SevenNet-l3i5 (machine-learned potential) run on CaRhNiGa2 (I-4m2) finished: V/N = 18 Å³ per atom
BEEF-vdW run on niobium ruthenium silicide NbRu5Si4 (No. 123) finished: V/N = 13 Å³ per atom
optB86b-vdW run on gold(I) iodide (AuI) (No. 67) finished: V/N = 32 Å³ per atom; vs measured: AuI (P42/ncm): volume = 32.48 Å³/atom (diffraction)
DFT-PBEsol run on Sn2Si3 (Imm2) finished: V/N = 25 Å³ per atom